| formula | space group | case | functional | remark | result | expt. |
|---|---|---|---|---|---|---|
| MgHfTiO₅ | No. 36 | ε_biax = +2.4% in the (001) plane, all other strains zero | HSE06 | - | calculated band-gap energy 4.78 eV | - |
| Sr2Zr3O8 | C2/m | - | evGW@r2SCAN | - | calculated band-gap energy 6.68 eV | - |
| W₃Mo₄ | No. 139 | - | HSE06 | - | atomic volume 15.6 Å^3/atom | - |
| ScSbS | No. 129 | +4.5% axial strain along [001] at fixed cross-section | TPSS | - | average DOS within approximately ±0.2 eV of the Fermi level 0.134 states/eV per atom | - |
| MgCu2SiSSe3 | Cm | - | WC | - | directional harmonic mean hole mass ⟨1/mh*⟩⁻¹ 0.442 m0 | - |
| Li2MnSiSe4 | I-4 | - | PBEsol | - | directional harmonic mean hole mass ⟨1/mh*⟩⁻¹ 1.402 m0; highest spin moment of any atom 4.048 μ_B | - |
| Nb₇Ni | No. 166 | - | SevenNet-l3i5 (machine-learned potential) | - | wavenumber of the lowest-lying optical phonon at the Brillouin zone centre (negative if imaginary) 19.58 cm^-1 | - |
| Fe5CoMn6 | Immm | - | PET-OMat-S (machine-learned potential) | - | atomic volume 11.0 Å^3/atom | - |
| Rb₄Te₃Se | No. 6 | lattice fixed to that of Cs₄Te₃Se | r2SCAN | - | 50th-percentile optical transition energy 5.063 eV | - |
| KCrS2O8 | P-3 | - | PBEsol | - | polycrystalline shear modulus in the Voigt-Reuss-Hill approximation 25.58 GPa; isotropic Young's modulus in the Voigt–Reuss–Hill (VRH) scheme 59.08 GPa; C11 89.64 GPa; C12 5.74 GPa; C13 15.64 GPa; C33 30.08 GPa | - |
| In₅NSb₄ | No. 65 | - | PET-OMAD-S (machine-learned potential) | - | wavenumber of the lowest-lying optical phonon at the Brillouin zone centre (negative if imaginary) -129.6 cm^-1 | - |
| SrCaS₄ | No. 12 | - | TASK | - | directional harmonic mean hole mass ⟨1/mh*⟩⁻¹ 0.574 m0 | - |
| SbGa₃P₂As₂ | No. 160 | - | r2SCAN | - | heat of formation -0.19 eV/atom | - |
| CaSe₂ | No. 58 | - | PBEsol | - | calculated direct gap Eg,dir 1.431 eV | - |
| α-V₃S | - | - | r2SCAN | - | heat of formation -0.63 eV/atom | - |
| La₂Cu₂O₅ | No. 55 | (001) plane strained biaxially by -1.2% | r2SCAN | - | unit-cell parameter a 5.372 Å; length of lattice vector b 10.38 Å; lattice parameter c 3.925 Å; theoretical density 7.360 g cm⁻³; ⟨dNN⟩ 2.028 Å; shortest Cu–X distance (X in the first shell) 1.883 Å | La2Cu2O5 (Pbam): a = 5.549, b = 10.477, c = 3.88 Å (diffraction, on the paper's own axes) |
| MgAl2GeO6 | P-3m1 | -1.6% biaxial strain in the (0001) plane | QSGW | - | calculated band-gap energy 4.46 eV | - |
| ZnNiO₂ | No. 47 | - | CAM-B3LYP | - | total magnetic moment per atom 0.00 μB per atom | - |
| Ni2In-type Mn₂Sn | - | NM calculation | r2SCAN | - | atomic volume 13.9 Å^3/atom | Mn2Sn (P63/mmc): volume = 15.23 Å³/atom (diffraction) |
| zinc selenide | No. 136 | - | PBEsol | - | atomic volume 23.6 Å^3/atom | ZnSe (F-43m): volume = 22.76 Å³/atom (diffraction) |
| Mo₂S₂SeTe | - | nanosheet, +2.4% in-plane biaxial strain | MGGAC | - | absorbed-to-incident intensity ratio I_abs/I0 at 589 nm (free-standing film) 7.176 %; absorbed-to-incident intensity ratio I_abs/I0 at 193 nm (free-standing film) 12.75 % | - |
| Au₄MnTe₄ | No. 121 | - | HSE06 | - | average DOS within approximately ±0.2 eV of the Fermi level 0.358 states/eV per atom; spin polarization near the Fermi level 18.43 %; highest spin moment of any atom 4.534 μ_B | - |
| SrNiGe₃ | No. 107 | - | r2SCAN-L | doubtful: it includes the strain energy of another functional's geometry | heat of formation -0.43 eV/atom | - |
| rock-salt hafnium nitride | No. 225 | - | HSE06 | - | bulk modulus K 287 GPa | bulk modulus = 260 GPa |
| TiVPb₂S₈ | No. 164 | lattice fixed to that of TiVSn₂S₈ | r2SCAN | - | total magnetic moment per atom 0.08 μB per atom | - |
| monoclinic germanium arsenide | - | - | HSE06 | - | calculated band-gap energy 0.91 eV | band gap = 0.8 eV (monoclinic layered, single crystal, 77 K, scanning tunnelling spectroscopy) |
| U₂RuGa₈ | No. 123 | - | r2SCAN | not the ground state; doubtful | atomic volume 18.6 Å^3/atom | volume = 18.53 Å³/atom (diffraction) |
| V₃Co₇ | No. 12 | - | PBEsol | - | calculated band-gap energy 0.00 eV | - |
| ZnLi₂SiTe₄ | No. 121 | - | PBEsol | - | wavenumber of the lowest-lying optical phonon at the Brillouin zone centre (negative if imaginary) 47.68 cm^-1 | - |
| La₈P₄Se₂S | No. 12 | - | MACE-MPA-0 (machine-learned potential) | - | atomic volume 29.0 Å^3/atom | - |
| BAl₄As₄Sb | No. 119 | - | r2SCAN | - | average electron effective mass 0.21 m0 | - |
| C12H16NiO2S8 | P-1 | - | GW (G0W0 from PBEsol) | - | calculated direct gap Eg,dir 1.725 eV | - |